DFT results

As measured, CuScS2 (P3m1) has a band gap of 1.8 eV (optical absorption). HSE06 gives monoclinic CuScS2 (space group No. 12) a theoretical band-gap energy of 1.98 eV.

HSE06 predicts that trigonal MnPd2O6 (space group No. 162) has a theoretical band-gap energy of 2.60 eV.

HSE06 predicts that rhombohedral RbNa2AcCl6 (space group No. 146) has a theoretical band-gap energy of 6.48 eV.

HSE06 gives monoclinic K2PbPuBr8 (space group No. 10) a theoretical band-gap energy of 1.08 eV.